As measured, MgVO3 (Cmmm) has a volume of 13.88 Å³/atom (diffraction). MgVO$_3$ in Cmcm was studied in WC, where its mean atomic volume equals 14.0 Å³ per atom.
PbCd$_2$SnSe$_4$ in Fmmm was studied in PET-OMAD-S (machine-learned potential), where its mean atomic volume equals 24.7 Å³ per atom.
Pt$_2$PdCo$_3$ in P3m1 was studied in SevenNet-l3i5 (machine-learned potential), where its mean atomic volume equals 13.7 Å³ per atom.
Experiment gives VB2 (P6/mmm) a volume of 7.93 Å³/atom (295 K, diffraction). VB2 in R-3m was studied in PET-OMat-S (machine-learned potential), where its mean atomic volume equals 8.4 Å³ per atom.
Within DFT (PBEsol), Fe$_2$Te$_3$O$_{12}$ in P2$_1$/c (remark: not the ground state) is found to have a mean atomic volume of 15.2 Å³ per atom.
Within PET-OMAD-S (machine-learned potential), Zr$_2$TiCN$_2$ in P3m1 is found to have a mean atomic volume of 11.2 Å³ per atom.
Within DFT (PBEsol), ordered Cs$_{0.5}$K$_{1.5}$S in P$\bar{4}$m2 is found to have a mean atomic volume of 35.5 Å³ per atom.
Within AM05, KBaBi in P$\bar{6}$2m is found to have a mean atomic volume of 42.0 Å³ per atom.
As measured, USi2 (I41/amd) has a volume of 18.14 Å³/atom (diffraction). USi$_2$ in P6/mmm was studied in PET-OMat-S (machine-learned potential) (remark: doubtful: it relaxed to a cell whose proportions differ from the given one's by over 8%), where its mean atomic volume equals 16.6 Å³ per atom.
Within rVV10, ordered Tl$_2$S$_{0.5}$Se$_{0.5}$ in C2/m (-0.8% biaxial strain parallel to (010)) is found to have a mean atomic volume of 32.0 Å³ per atom.
Within DFT (PBEsol), Ta$_2$Nb$_4$As$_3$Sb$_3$ in Cm is found to have a mean atomic volume of 18.9 Å³ per atom.
ZrTiV$_3$Co in R3m was studied in r2SCAN meta-GGA, where its mean atomic volume equals 14.9 Å³ per atom.
Within PET-OMat-S (machine-learned potential), WTiIr2O8 in Cmm2 (-0.5% biaxial strain in the (100) plane) is found to have a mean atomic volume of 11.2 Å³ per atom.
Within DFT (PBEsol), MgPb3Sn2S6 in P3m1 is found to have a mean atomic volume of 23.7 Å³ per atom.
Within HSE06 hybrid DFT, As2SO5 in Cm (at 5 GPa) is found to have a mean atomic volume of 12.9 Å³ per atom.
Within DFT (PBEsol), In$_2$Al$_4$N$_3$Sb$_3$ in Cm is found to have a mean atomic volume of 20.4 Å³ per atom.